Relaxed structures from a DFT study of Co on As's site in As2Se3 (P21/c)

They can include metastable forms and reference structures, such as a clean host or a free molecule. Learned potentials proposed many of the starting structures, and made any amorphous part.

A periodic cell (As23CoSe36), relaxed in r2SCAN+rVV10 with forces of up to 0.13 eV/Å left:
60
Lattice="0 9.9959 0 0.1042 0 12.0943 12.9675 0 0.0064" pbc="T T T"
As 3.787 6.77 0.155
As 8.158 6.808 0.181
As 12.461 6.789 0.16
Se 4.452 8.826 1.188
Se 0.122 8.862 1.189
Se 8.783 8.867 1.232
Se 10.623 2.11 1.42
Se 1.832 2.045 1.506
Se 6.227 2.008 1.482
Se 6.625 5.931 1.874
Se 2.263 5.955 1.869
Se 10.931 5.954 1.861
As 5.999 8.034 2.871
As 1.685 8.082 2.864
As 10.374 8.072 2.876
As 9.233 3.153 3.128
As 4.85 3.014 3.225
As 0.412 3.107 3.217
Se 4.202 0.907 4.192
Se 12.549 1.092 4.281
Se 9.191 1.081 4.51
Se 0.293 7.035 4.573
Se 4.618 6.984 4.587
Se 8.97 7.045 4.591
Se 10.684 3.968 4.846
Se 6.512 3.727 4.863
Se 2.04 3.824 4.861
Co 11.011 1.948 5.798
As 7.202 1.698 5.91
As 2.669 1.77 5.893
As 1.683 8.239 6.195
As 6.029 8.2 6.185
As 10.422 8.172 6.215
Se 11.065 6.094 7.245
Se 2.356 6.178 7.23
Se 6.676 6.154 7.249
Se 12.552 2.761 7.322
Se 4.124 2.942 7.49
Se 8.575 2.884 7.533
Se 0.165 9.038 7.919
Se 8.885 9.002 7.918
Se 4.524 9.058 7.898
As 8.246 6.906 8.928
As 12.603 6.906 8.936
As 3.907 6.956 8.915
As 11.309 1.854 9.183
As 2.731 1.971 9.239
As 7.04 1.93 9.267
Se 10.731 4.016 10.122
Se 2.164 4.085 10.245
Se 6.453 4.071 10.219
Se 11.162 7.946 10.618
Se 2.507 7.991 10.628
Se 6.854 7.967 10.631
Se 4.316 1.167 10.898
Se 12.965 1.168 10.851
Se 8.549 1.171 10.974
As 0.582 3.23 11.909
As 9.268 3.27 11.909
As 4.941 3.222 11.955

A periodic cell (As23CoSe36, net moment 2 μB), relaxed in r2SCAN+rVV10 with forces of up to 0.10 eV/Å left:
60
Lattice="0 9.9959 0 0.1042 0 12.0943 12.9675 0 0.0064" pbc="T T T"
As 12.416 6.767 0.149
As 3.737 6.749 0.157
As 8.114 6.81 0.193
Se 0.074 8.837 1.167
Se 4.396 8.806 1.191
Se 8.763 8.869 1.232
Se 1.933 2.047 1.379
Se 10.651 2.086 1.441
Se 6.221 1.979 1.47
Se 2.208 5.933 1.864
Se 6.584 5.918 1.881
Se 10.89 5.939 1.865
As 5.959 8.03 2.867
As 1.631 8.066 2.856
As 10.349 8.068 2.878
As 0.524 2.951 3.169
As 4.909 2.988 3.245
As 9.237 3.07 3.174
Se 12.898 0.84 4.156
Se 4.278 0.882 4.215
Se 9.322 1.067 4.629
Se 0.252 7.008 4.574
Se 4.586 6.987 4.591
Se 8.918 7.077 4.595
Se 2.099 3.782 4.822
Se 10.636 4.066 4.842
Se 6.598 3.723 4.853
Co 11.378 2.012 5.522
As 2.736 1.753 5.898
As 7.271 1.739 5.979
As 1.647 8.233 6.177
As 5.987 8.217 6.191
As 10.377 8.19 6.226
Se 2.309 6.178 7.224
Se 6.641 6.171 7.248
Se 11.005 6.116 7.26
Se 12.576 2.867 7.385
Se 4.175 2.959 7.484
Se 8.479 2.983 7.65
Se 0.136 9.042 7.908
Se 8.848 9.024 7.935
Se 4.472 9.055 7.907
As 3.864 6.947 8.914
As 8.202 6.924 8.937
As 12.559 6.923 8.938
As 11.276 1.92 9.164
As 2.752 1.997 9.217
As 6.988 1.966 9.318
Se 10.706 4.05 10.188
Se 2.183 4.12 10.198
Se 6.424 4.095 10.29
Se 2.461 7.975 10.628
Se 6.807 7.97 10.647
Se 11.123 7.96 10.623
Se 12.948 1.202 10.809
Se 4.29 1.165 10.902
Se 8.556 1.186 10.984
As 0.625 3.252 11.869
As 4.899 3.217 11.989
As 9.262 3.258 11.967

A periodic cell (As23CoSe36, net moment 4 μB), relaxed in r2SCAN+rVV10 with forces of up to 0.12 eV/Å left:
60
Lattice="0 9.9959 0 0.1042 0 12.0943 12.9675 0 0.0064" pbc="T T T"
As 3.739 6.763 0.149
As 12.414 6.803 0.138
As 8.109 6.801 0.18
Se 4.407 8.816 1.183
Se 0.082 8.86 1.183
Se 8.742 8.862 1.223
Se 10.654 2.001 1.417
Se 1.987 2.068 1.399
Se 6.223 2.007 1.479
Se 10.898 5.948 1.831
Se 2.217 5.944 1.86
Se 6.576 5.931 1.876
As 5.961 8.043 2.869
As 1.642 8.073 2.855
As 10.318 8.058 2.875
As 0.54 2.991 3.145
As 9.287 2.982 3.174
As 4.907 3.019 3.253
Se 4.271 0.908 4.212
Se 12.884 0.907 4.162
Se 0.259 7.018 4.568
Se 4.586 6.998 4.592
Se 8.872 7.098 4.585
Se 9.252 1.026 4.67
Se 10.746 4.122 4.673
Se 2.081 3.805 4.834
Se 6.596 3.738 4.855
Co 11.37 2.078 5.559
As 2.716 1.759 5.89
As 7.23 1.75 5.999
As 1.653 8.229 6.178
As 5.986 8.224 6.196
As 10.355 8.163 6.211
Se 2.316 6.176 7.225
Se 6.629 6.166 7.24
Se 10.983 6.089 7.25
Se 12.584 2.753 7.468
Se 4.161 2.958 7.476
Se 8.492 2.984 7.647
Se 0.13 9.029 7.899
Se 8.848 9.018 7.934
Se 4.465 9.066 7.906
As 8.19 6.918 8.929
As 12.539 6.913 8.924
As 3.87 6.955 8.911
As 2.741 1.984 9.205
As 11.298 1.84 9.264
As 6.985 1.983 9.308
Se 10.728 4.007 10.209
Se 2.178 4.109 10.187
Se 6.435 4.107 10.291
Se 2.465 7.988 10.621
Se 6.8 7.969 10.64
Se 11.115 7.975 10.603
Se 4.299 1.192 10.895
Se 12.994 1.17 10.884
Se 8.517 1.163 10.986
As 0.655 3.25 11.889
As 4.904 3.24 11.993
As 9.264 3.218 11.972

A periodic cell (As23CoSe36, charge +2, net moment 2 μB), relaxed in r2SCAN+rVV10 with forces of up to 0.16 eV/Å left:
60
Lattice="0 9.9959 0 0.1042 0 12.0943 12.9675 0 0.0064" pbc="T T T"
As 3.809 6.785 0.135
As 12.547 6.851 0.11
As 8.205 6.798 0.178
Se 4.499 8.815 1.207
Se 0.083 8.906 1.243
Se 8.841 8.822 1.3
Se 6.273 1.986 1.513
Se 10.528 2.202 1.475
Se 1.756 2.074 1.573
Se 6.636 5.874 1.82
Se 11.034 5.878 1.751
Se 2.26 5.971 1.831
As 10.502 7.95 2.818
As 6.015 7.957 2.874
As 1.712 8.082 2.86
As 9 3.182 3.049
As 4.817 3.006 3.207
As 0.441 3.24 3.27
Se 4.226 0.879 4.182
Se 12.318 1.333 4.341
Se 9.003 1.147 4.463
Se 9.13 6.741 4.587
Se 4.611 6.925 4.573
Se 0.344 6.994 4.562
Se 10.454 4.319 4.725
Se 2.088 3.82 4.923
Se 6.403 3.78 4.89
Co 10.673 2.273 5.802
As 2.726 1.731 5.902
As 7.063 1.73 5.926
As 6.044 8.107 6.171
As 10.55 8.063 6.227
As 1.73 8.208 6.182
Se 12.377 2.718 7.292
Se 11.15 6.004 7.306
Se 6.688 6.096 7.293
Se 2.366 6.17 7.272
Se 8.612 2.841 7.453
Se 4.15 2.913 7.515
Se 8.943 8.94 7.827
Se 0.144 9.029 7.852
Se 4.568 9.052 7.87
As 8.294 6.888 8.925
As 3.938 6.976 8.93
As 12.689 6.932 8.964
As 7.04 1.822 9.305
As 2.811 1.914 9.283
As 11.206 1.896 9.281
Se 6.531 4.018 10.198
Se 10.685 4.079 10.158
Se 2.218 4.034 10.273
Se 2.549 8.05 10.625
Se 6.923 7.974 10.628
Se 11.199 7.973 10.597
Se 4.474 1.131 10.891
Se 12.907 1.2 10.873
Se 8.594 1.145 10.996
As 0.576 3.263 11.909
As 9.171 3.309 11.892
As 5.018 3.216 11.956

A periodic cell (As23CoSe36, charge +2, net moment 4 μB), relaxed in r2SCAN+rVV10 with forces of up to 0.15 eV/Å left:
60
Lattice="0 9.9959 0 0.1042 0 12.0943 12.9675 0 0.0064" pbc="T T T"
As 3.819 6.808 0.113
As 12.576 6.867 0.08
As 8.207 6.788 0.162
Se 4.523 8.826 1.195
Se 0.059 8.915 1.244
Se 8.857 8.802 1.31
Se 1.86 2.121 1.444
Se 6.205 2.005 1.521
Se 10.522 2.157 1.478
Se 11.068 5.851 1.704
Se 6.631 5.892 1.807
Se 2.275 5.986 1.81
As 10.533 7.904 2.794
As 1.725 8.098 2.837
As 6.028 7.967 2.877
As 9.056 3.101 3.127
As 4.804 3.019 3.241
As 0.526 3.218 3.153
Se 4.201 0.892 4.198
Se 12.563 1.244 4.198
Se 0.372 6.996 4.537
Se 9.05 1.12 4.582
Se 9.181 6.654 4.573
Se 4.612 6.93 4.564
Se 10.618 4.273 4.66
Se 2.068 3.827 4.902
Se 6.424 3.753 4.908
Co 11.021 2.179 5.7
As 2.684 1.734 5.902
As 7.072 1.74 6.008
As 10.563 8.007 6.208
As 6.048 8.12 6.16
As 1.75 8.207 6.161
Se 11.182 5.954 7.304
Se 6.667 6.096 7.279
Se 2.377 6.171 7.258
Se 12.4 2.823 7.456
Se 4.121 2.904 7.514
Se 8.419 2.916 7.649
Se 8.968 8.913 7.798
Se 0.152 9.029 7.82
Se 4.563 9.062 7.852
As 8.275 6.88 8.911
As 12.716 6.931 8.945
As 3.949 6.986 8.916
As 6.929 1.896 9.348
As 11.137 1.908 9.331
As 2.718 1.957 9.266
Se 2.136 4.104 10.195
Se 10.604 4.078 10.221
Se 6.412 4.058 10.28
Se 6.925 7.98 10.624
Se 11.212 7.97 10.568
Se 2.552 8.063 10.604
Se 12.857 1.216 10.907
Se 8.507 1.134 11.028
Se 4.276 1.17 10.959
As 0.577 3.301 11.88
As 4.897 3.245 12.011
As 9.111 3.265 11.951

A periodic cell (As23CoSe36, charge +4), relaxed in r2SCAN+rVV10 with forces of up to 0.14 eV/Å left:
60
Lattice="0 9.9959 0 0.1042 0 12.0943 12.9675 0 0.0064" pbc="T T T"
As 3.752 6.82 0.113
As 8.145 6.784 0.144
As 12.548 6.86 0.093
Se 4.36 8.836 1.232
Se 8.836 8.748 1.349
Se 10.457 2.178 1.438
Se 12.917 8.862 1.356
Se 6.412 1.884 1.578
Se 1.678 1.947 1.715
Se 10.997 5.774 1.664
Se 6.509 5.875 1.734
Se 2.183 5.92 1.779
As 8.772 3.273 2.813
As 10.498 7.816 2.802
As 5.929 7.944 2.846
As 1.663 7.988 2.891
As 4.808 2.926 3.186
As 0.563 3.261 3.392
Se 4.349 0.809 4.252
Se 8.935 1.365 4.386
Se 10.461 4.391 4.427
Se 0.33 6.876 4.606
Se 4.551 6.947 4.579
Se 9.138 6.51 4.652
Se 6.32 3.894 4.822
Se 2.319 3.828 4.91
Se 12.388 1.553 5.108
Co 10.364 2.585 5.809
As 2.883 1.732 5.948
As 7.032 1.887 5.908
As 6.038 8.107 6.148
As 10.601 8.066 6.239
As 1.695 8.152 6.18
Se 12.343 2.937 7.055
Se 8.656 3.058 7.286
Se 6.643 6.11 7.313
Se 2.372 6.175 7.328
Se 11.051 6.034 7.389
Se 4.216 2.994 7.579
Se 8.934 8.996 7.745
Se 12.999 9.007 7.792
Se 4.549 9.103 7.828
As 8.286 6.96 8.889
As 12.639 6.944 8.993
As 3.926 7.052 8.961
As 11.324 1.702 9.22
As 2.959 1.883 9.314
As 6.909 1.853 9.364
Se 10.933 3.938 10.029
Se 6.545 4.077 10.28
Se 2.343 3.894 10.479
Se 6.913 8.019 10.613
Se 11.147 7.958 10.622
Se 2.499 8.133 10.627
Se 4.847 1.076 10.762
Se 8.638 1.098 10.88
Se 12.979 1.065 10.851
As 9.296 3.253 11.724
As 0.549 3.131 11.971
As 5.15 3.165 12.053

A periodic cell (As23CoSe36, charge +4, net moment 2 μB), relaxed in r2SCAN+rVV10 with forces of up to 0.15 eV/Å left:
60
Lattice="0 9.9959 0 0.1042 0 12.0943 12.9675 0 0.0064" pbc="T T T"
As 3.815 6.775 0.099
As 8.2 6.791 0.118
As 12.574 6.845 0.078
Se 4.481 8.78 1.21
Se 8.87 8.773 1.294
Se 0.091 8.86 1.291
Se 6.386 1.898 1.511
Se 10.44 2.223 1.52
Se 1.665 2.002 1.738
Se 11.046 5.828 1.678
Se 6.606 5.874 1.749
Se 2.269 5.905 1.788
As 10.539 7.891 2.777
As 8.668 3.191 2.902
As 6.013 7.934 2.871
As 1.739 7.986 2.872
As 4.797 2.925 3.147
As 0.562 3.37 3.367
Se 4.336 0.829 4.242
Se 8.812 1.244 4.425
Se 10.267 4.488 4.476
Se 9.13 6.642 4.596
Se 0.361 6.9 4.57
Se 4.596 6.939 4.576
Se 6.29 3.883 4.817
Se 2.322 3.833 4.925
Se 12.329 1.611 4.985
Co 10.24 2.543 5.839
As 2.848 1.72 5.946
As 6.898 1.865 5.934
As 1.733 8.146 6.166
As 6.039 8.139 6.153
As 10.623 8.115 6.262
Se 12.257 2.792 7.009
Se 2.367 6.149 7.301
Se 6.68 6.14 7.283
Se 11.111 6.052 7.325
Se 8.467 3.06 7.415
Se 4.209 2.924 7.589
Se 0.074 9.039 7.765
Se 8.957 9.023 7.783
Se 4.552 9.076 7.847
As 3.94 7.002 8.928
As 8.307 6.96 8.885
As 12.675 6.962 8.954
As 2.907 1.826 9.335
As 7.064 1.811 9.29
As 11.18 1.612 9.433
Se 10.911 3.934 10.085
Se 6.605 4.01 10.198
Se 2.283 3.891 10.44
Se 6.924 8.012 10.599
Se 11.183 7.967 10.592
Se 2.549 8.072 10.622
Se 12.931 1.048 10.933
Se 4.666 1.094 10.867
Se 8.782 1.131 10.889
As 9.296 3.333 11.806
As 0.54 3.149 11.978
As 5.138 3.198 11.957

A periodic cell (As23CoSe36, charge +4, net moment 4 μB), relaxed in r2SCAN+rVV10 with forces of up to 0.15 eV/Å left:
60
Lattice="0 9.9959 0 0.1042 0 12.0943 12.9675 0 0.0064" pbc="T T T"
As 3.86 6.782 0.121
As 12.591 6.85 0.096
As 8.253 6.796 0.152
Se 4.549 8.811 1.194
Se 8.908 8.801 1.301
Se 0.054 8.89 1.306
Se 6.293 1.992 1.517
Se 10.437 2.248 1.514
Se 1.689 2.051 1.646
Se 11.064 5.852 1.705
Se 6.663 5.892 1.785
Se 2.303 5.958 1.803
As 10.582 7.927 2.789
As 6.072 7.967 2.87
As 1.761 8.051 2.856
As 8.812 3.225 3.029
As 4.75 3.007 3.173
As 0.438 3.334 3.291
Se 4.253 0.885 4.201
Se 8.757 1.175 4.398
Se 12.246 1.485 4.484
Se 10.367 4.462 4.592
Se 9.199 6.643 4.637
Se 0.407 6.964 4.569
Se 4.644 6.951 4.568
Se 2.125 3.819 4.936
Se 6.266 3.873 4.87
Co 10.364 2.344 5.801
As 2.722 1.707 5.904
As 6.896 1.819 5.928
As 6.121 8.093 6.15
As 1.783 8.173 6.188
As 10.703 8.066 6.299
Se 12.186 2.27 7.141
Se 8.551 2.94 7.346
Se 11.198 5.974 7.339
Se 2.424 6.146 7.284
Se 6.752 6.086 7.334
Se 4.118 2.912 7.528
Se 0.14 8.983 7.831
Se 4.642 9.04 7.838
Se 9.03 9.001 7.804
As 3.991 6.976 8.926
As 8.397 6.952 8.911
As 12.747 6.885 8.981
As 2.837 1.853 9.293
As 6.937 1.894 9.337
As 11.086 1.849 9.435
Se 6.494 4.093 10.22
Se 10.734 4.098 10.202
Se 2.249 3.938 10.341
Se 6.978 7.989 10.61
Se 11.241 7.961 10.581
Se 2.599 8.054 10.619
Se 4.669 1.106 10.788
Se 8.616 1.183 10.938
Se 12.852 1.151 10.906
As 0.553 3.22 11.948
As 9.159 3.365 11.903
As 5.028 3.204 11.972

A periodic cell (As23CoSe36, charge -2), relaxed in r2SCAN+rVV10 with forces of up to 0.16 eV/Å left:
60
Lattice="0 9.9959 0 0.1042 0 12.0943 12.9675 0 0.0064" pbc="T T T"
As 3.655 6.762 0.183
As 8.073 6.836 0.21
As 12.355 6.864 0.167
Se 4.308 8.84 1.187
Se 8.697 8.917 1.246
Se 2.325 2.295 1.273
Se 10.746 2.298 1.299
Se 12.969 8.918 1.262
Se 6.096 2.021 1.493
Se 2.122 5.986 1.905
Se 6.526 5.98 1.898
Se 10.837 6.013 1.864
As 1.538 8.107 2.938
As 5.874 8.089 2.871
As 10.276 8.132 2.921
As 9.27 3.265 3.004
As 4.88 2.981 3.354
As 12.91 2.53 3.801
Se 4.206 0.859 4.233
Se 9.538 1.174 4.299
Se 0.215 6.912 4.615
Se 4.543 6.99 4.6
Se 8.791 7.206 4.62
Se 12.887 0.388 4.758
Se 1.888 3.662 4.827
Se 10.57 4.217 4.789
Se 6.689 3.614 4.876
Co 11.345 2.183 5.489
As 7.554 1.596 5.809
As 2.663 1.726 5.937
As 1.6 8.182 6.203
As 5.952 8.223 6.204
As 10.287 8.236 6.279
Se 2.281 6.107 7.248
Se 12.719 2.982 7.317
Se 6.508 6.149 7.275
Se 10.916 6.124 7.271
Se 8.847 2.809 7.423
Se 4.258 2.953 7.367
Se 0.106 9.009 7.936
Se 4.404 9.057 7.9
Se 8.729 8.967 7.983
As 3.815 6.939 8.923
As 12.486 6.897 8.948
As 8.1 6.811 8.97
As 11.504 1.945 9.102
As 2.873 2 9.11
As 7.124 2.101 9.186
Se 2.397 4.143 10.112
Se 10.805 4.069 10.075
Se 6.604 4.193 10.122
Se 2.386 7.963 10.632
Se 11.078 8.013 10.615
Se 4.545 1.123 10.67
Se 6.744 7.947 10.664
Se 0.198 1.297 10.81
Se 8.618 1.225 10.899
As 9.273 3.336 11.806
As 0.863 3.351 11.874
As 4.569 3.059 12.054

A periodic cell (As23CoSe36, charge -2, net moment 2 μB), relaxed in r2SCAN+rVV10 with forces of up to 0.13 eV/Å left:
60
Lattice="0 9.9959 0 0.1042 0 12.0943 12.9675 0 0.0064" pbc="T T T"
As 4.454 3.065 0.002
As 12.345 6.839 0.102
As 3.683 6.776 0.153
As 8.058 6.798 0.177
Se 4.334 8.847 1.179
Se 8.679 8.877 1.211
Se 12.952 8.887 1.213
Se 2.324 2.258 1.323
Se 10.704 2.108 1.361
Se 6.093 2.011 1.502
Se 10.852 5.97 1.801
Se 2.148 5.95 1.855
Se 6.505 5.953 1.87
As 1.563 8.082 2.851
As 5.898 8.07 2.857
As 10.247 8.073 2.879
As 9.254 3.055 3.083
As 4.896 3.009 3.356
As 0.08 2.758 3.671
Se 4.233 0.886 4.257
Se 0.054 0.534 4.378
Se 9.335 1.017 4.449
Se 0.229 6.979 4.582
Se 4.538 7.008 4.588
Se 8.792 7.088 4.58
Se 10.657 4.171 4.65
Se 6.68 3.663 4.872
Se 1.964 3.757 4.882
Co 11.522 2.145 5.492
As 7.448 1.665 5.934
As 2.678 1.759 5.94
As 1.611 8.233 6.177
As 5.965 8.218 6.193
As 10.249 8.181 6.223
Se 10.939 6.099 7.232
Se 2.273 6.172 7.241
Se 6.489 6.135 7.26
Se 4.218 3 7.406
Se 8.75 2.911 7.524
Se 12.784 2.928 7.475
Se 8.737 8.963 7.942
Se 13.033 9.049 7.877
Se 4.427 9.088 7.886
As 8.085 6.803 8.941
As 12.482 6.931 8.903
As 3.826 6.974 8.913
As 2.827 2.026 9.141
As 11.501 1.942 9.192
As 7.073 2.176 9.233
Se 10.825 4.059 10.204
Se 2.361 4.152 10.181
Se 6.591 4.253 10.239
Se 2.405 7.989 10.621
Se 6.755 7.955 10.637
Se 11.058 8.023 10.571
Se 4.504 1.148 10.695
Se 8.568 1.234 10.914
Se 0.196 1.271 10.879
As 0.846 3.317 11.944
As 9.284 3.281 11.906

A periodic cell (As23CoSe36, charge -2, net moment 4 μB), relaxed in r2SCAN+rVV10 with forces of up to 0.11 eV/Å left:
60
Lattice="0 9.9959 0 0.1042 0 12.0943 12.9675 0 0.0064" pbc="T T T"
As 3.701 6.773 0.145
As 12.331 6.793 0.109
As 8.06 6.782 0.169
Se 0.01 8.848 1.171
Se 4.346 8.827 1.197
Se 8.698 8.849 1.205
Se 10.726 1.977 1.449
Se 2.039 2.059 1.394
Se 6.25 1.983 1.469
Se 10.844 5.939 1.822
Se 2.167 5.951 1.843
Se 6.522 5.941 1.884
As 10.235 8.044 2.892
As 1.564 8.082 2.85
As 5.916 8.054 2.877
As 9.283 3.032 3.13
As 0.543 2.914 3.156
As 4.994 3.003 3.286
Se 12.975 0.818 4.151
Se 4.329 0.89 4.242
Se 0.199 7.013 4.572
Se 4.551 7.027 4.617
Se 8.786 7.045 4.569
Se 10.731 4.083 4.665
Se 9.339 0.872 4.848
Se 6.714 3.676 4.84
Se 2.117 3.792 4.808
Co 11.427 2.019 5.553
As 2.738 1.768 5.89
As 7.385 1.679 6.053
As 5.99 8.235 6.214
As 10.237 8.206 6.178
As 1.559 8.268 6.181
Se 2.264 6.207 7.209
Se 6.592 6.149 7.251
Se 10.846 6.062 7.262
Se 12.731 2.812 7.439
Se 4.185 2.994 7.465
Se 8.577 3.042 7.662
Se 8.745 9.034 7.886
Se 12.96 9.04 7.865
Se 4.456 9.095 7.913
As 8.172 6.881 8.928
As 12.407 6.883 8.877
As 3.824 6.973 8.889
As 11.413 1.931 9.168
As 2.768 2.023 9.192
As 7.076 2.075 9.323
Se 2.219 4.124 10.224
Se 10.849 4.054 10.225
Se 6.477 4.17 10.351
Se 2.425 7.991 10.612
Se 6.77 7.956 10.631
Se 11.037 7.983 10.586
Se 0.097 1.18 10.83
Se 4.339 1.211 10.869
Se 8.593 1.218 10.978
As 0.678 3.22 11.912
As 4.929 3.23 12.015
As 9.406 3.231 12.035

A periodic cell (As23CoSe36, charge -4), relaxed in r2SCAN+rVV10:
60
Lattice="0 9.9959 0 0.1042 0 12.0943 12.9675 0 0.0064" pbc="T T T"
As 7.912 6.814 0.13
As 12.281 6.849 0.122
As 3.606 6.74 0.184
Se 8.586 8.873 1.214
Se 12.935 8.89 1.223
Se 2.055 2.025 1.345
Se 4.211 8.781 1.276
Se 6.34 1.98 1.442
Se 10.801 2.233 1.423
Se 2.033 5.896 1.846
Se 10.763 5.962 1.808
Se 6.424 5.848 1.891
As 5.784 7.929 2.929
As 1.496 8.035 2.895
As 10.168 8.087 2.852
As 9.229 3.277 3.148
As 5.081 3.018 3.257
As 0.159 2.647 3.759
Se 4.533 0.817 4.311
Se 9.523 1.135 4.494
Se 0.046 0.443 4.551
Se 0.166 6.9 4.613
Se 8.726 7.169 4.57
Se 6.772 3.742 4.739
Se 4.449 6.907 4.674
Se 2.172 3.628 4.828
Se 10.557 4.199 4.894
Co 11.528 2.217 5.4
As 2.934 1.674 5.922
As 7.609 1.577 5.957
As 1.577 8.177 6.176
As 5.918 8.237 6.212
As 10.118 8.413 6.181
Se 12.816 3.033 7.228
Se 2.209 6.108 7.284
Se 6.545 6.128 7.338
Se 10.693 6.285 7.297
Se 4.408 2.947 7.431
Se 8.662 3.063 7.553
Se 8.463 9.284 7.635
Se 4.375 9.038 7.904
Se 13.017 9.053 7.867
As 3.791 6.893 8.924
As 12.344 6.966 8.899
As 11.504 2.03 8.957
As 8.073 6.866 8.986
As 2.932 2.052 9.162
As 7.187 2.085 9.258
Se 10.895 4.104 10.111
Se 2.413 4.133 10.22
Se 6.544 4.154 10.312
Se 2.369 7.952 10.622
Se 6.644 7.981 10.635
Se 10.99 8.06 10.611
Se 0.136 1.246 10.651
Se 4.487 1.121 10.786
Se 8.766 1.256 10.898
As 9.456 3.315 11.907
As 4.951 3.123 12
As 0.802 3.172 11.955

A periodic cell (As23CoSe36, charge -4, net moment 2 μB), relaxed in r2SCAN+rVV10 with forces of up to 0.13 eV/Å left:
60
Lattice="0 9.9959 0 0.1042 0 12.0943 12.9675 0 0.0064" pbc="T T T"
As 3.674 6.73 0.147
As 7.989 6.735 0.117
As 12.354 6.799 0.122
Se 0.024 8.849 1.2
Se 4.33 8.781 1.206
Se 8.672 8.793 1.168
Se 6.304 1.94 1.48
Se 2.051 2.021 1.472
Se 10.63 2 1.509
Se 10.867 5.91 1.845
Se 6.477 5.809 1.856
Se 2.128 5.904 1.85
As 10.23 8.031 2.849
As 5.871 7.928 2.879
As 1.6 8.053 2.868
As 9.106 3.033 3.166
As 4.942 3.065 3.181
As 0.389 2.802 3.499
Se 8.614 0.866 4.217
Se 0.095 0.621 4.354
Se 4.525 0.788 4.46
Se 0.245 6.986 4.605
Se 4.479 6.969 4.61
Se 8.777 7.121 4.573
Se 2.239 3.69 4.828
Se 6.514 3.826 4.775
Se 10.53 3.957 4.811
Co 11.961 2.325 5.588
As 7.101 1.679 5.918
As 2.897 1.687 5.977
As 1.676 8.236 6.184
As 5.879 8.345 6.156
As 10.164 8.344 6.189
Se 10.906 6.244 7.186
Se 6.45 6.088 7.317
Se 2.291 6.161 7.265
Se 8.636 2.926 7.45
Se 4.268 3.036 7.519
Se 12.998 3.192 7.589
Se 4.381 9.096 7.849
Se 8.554 9.089 7.793
Se 0.128 9.105 7.87
As 8.027 6.816 8.874
As 3.883 6.883 8.92
As 12.472 6.979 8.868
As 11.553 2.118 9.116
As 7.171 2.036 9.177
As 2.815 2.114 9.243
Se 6.583 4.126 10.254
Se 10.837 4.132 10.304
Se 2.33 4.183 10.364
Se 6.707 7.929 10.617
Se 2.434 7.956 10.61
Se 11.07 8.009 10.592
Se 4.396 1.179 10.84
Se 8.723 1.179 10.842
Se 0.101 1.255 10.841
As 5.043 3.161 12.012
As 9.342 3.192 11.974
As 0.77 3.208 12.071

A periodic cell (As23CoSe36, charge -3, net moment 1 μB), relaxed in r2SCAN+rVV10 with forces of up to 0.15 eV/Å left:
60
Lattice="0 9.9959 0 0.1042 0 12.0943 12.9675 0 0.0064" pbc="T T T"
As 4.416 3.007 0.038
As 12.341 6.849 0.13
As 3.654 6.756 0.168
As 8.066 6.795 0.189
Se 4.314 8.834 1.185
Se 8.674 8.887 1.214
Se 12.938 8.904 1.247
Se 2.378 2.223 1.326
Se 10.692 2.152 1.345
Se 6.093 1.979 1.51
Se 10.857 5.987 1.85
Se 2.121 5.964 1.863
Se 6.511 5.966 1.885
As 1.527 8.123 2.909
As 5.885 8.087 2.864
As 10.236 8.111 2.904
As 9.221 3.135 3.056
As 4.893 2.974 3.374
As 0.066 2.653 3.642
Se 4.248 0.851 4.284
Se 9.396 1.062 4.389
Se 0.102 0.46 4.472
Se 0.216 6.947 4.604
Se 4.539 7.012 4.6
Se 8.765 7.166 4.601
Se 10.546 4.196 4.706
Se 1.99 3.73 4.818
Se 6.681 3.639 4.872
Co 11.508 2.185 5.346
As 7.514 1.646 5.906
As 2.652 1.769 5.932
As 1.598 8.216 6.187
As 5.964 8.228 6.207
As 10.241 8.221 6.256
Se 2.271 6.137 7.246
Se 10.919 6.107 7.242
Se 6.482 6.13 7.26
Se 12.771 2.922 7.412
Se 4.209 3.017 7.409
Se 8.807 2.907 7.481
Se 13.031 9.042 7.889
Se 4.413 9.078 7.894
Se 8.723 8.982 7.971
As 8.082 6.774 8.946
As 12.468 6.92 8.912
As 3.816 6.952 8.913
As 2.833 2.035 9.136
As 11.538 1.954 9.147
As 7.105 2.214 9.183
Se 2.346 4.148 10.206
Se 10.868 4.067 10.191
Se 6.648 4.299 10.174
Se 6.753 7.93 10.645
Se 2.393 7.973 10.619
Se 11.054 8.019 10.585
Se 4.545 1.145 10.655
Se 0.215 1.252 10.875
Se 8.579 1.262 10.882
As 9.297 3.306 11.878
As 0.851 3.283 11.973

A periodic cell (As23CoSe36, charge -3, net moment 3 μB), relaxed in r2SCAN+rVV10 with forces of up to 0.11 eV/Å left:
60
Lattice="0 9.9959 0 0.1042 0 12.0943 12.9675 0 0.0064" pbc="T T T"
As 4.459 3.067 0.028
As 3.663 6.788 0.143
As 12.303 6.837 0.09
As 8.025 6.808 0.17
Se 4.291 8.857 1.187
Se 8.654 8.888 1.209
Se 12.922 8.885 1.209
Se 2.319 2.247 1.335
Se 10.757 2.105 1.387
Se 6.123 2.002 1.488
Se 2.124 5.946 1.835
Se 10.802 5.959 1.776
Se 6.468 5.966 1.864
As 1.526 8.076 2.843
As 5.871 8.082 2.856
As 10.192 8.056 2.886
As 9.2 3.075 3.01
As 4.981 2.999 3.379
As 0.092 2.821 3.696
Se 0.107 0.563 4.309
Se 4.289 0.877 4.269
Se 10.584 4.128 4.627
Se 0.19 6.964 4.573
Se 4.522 7.029 4.598
Se 8.747 7.04 4.567
Se 9.488 0.829 4.765
Se 6.787 3.599 4.857
Se 2.036 3.765 4.87
Co 11.534 2.133 5.455
As 2.711 1.764 5.93
As 7.57 1.599 6.018
As 1.55 8.244 6.169
As 5.974 8.227 6.196
As 10.194 8.213 6.182
Se 2.252 6.19 7.231
Se 6.489 6.135 7.253
Se 10.835 6.064 7.255
Se 12.833 2.906 7.407
Se 4.253 3.001 7.404
Se 8.746 3.003 7.578
Se 12.942 9.039 7.837
Se 8.699 8.975 7.92
Se 4.422 9.105 7.88
As 8.09 6.803 8.938
As 12.39 6.897 8.87
As 3.805 6.99 8.898
As 2.854 2.038 9.134
As 11.531 1.97 9.137
As 7.102 2.243 9.277
Se 2.365 4.149 10.19
Se 10.911 4.087 10.179
Se 6.569 4.298 10.302
Se 2.382 7.996 10.609
Se 6.744 7.976 10.624
Se 11.008 8.014 10.565
Se 4.508 1.16 10.708
Se 0.221 1.248 10.817
Se 8.61 1.278 10.927
As 0.838 3.275 11.942
As 9.403 3.291 11.943
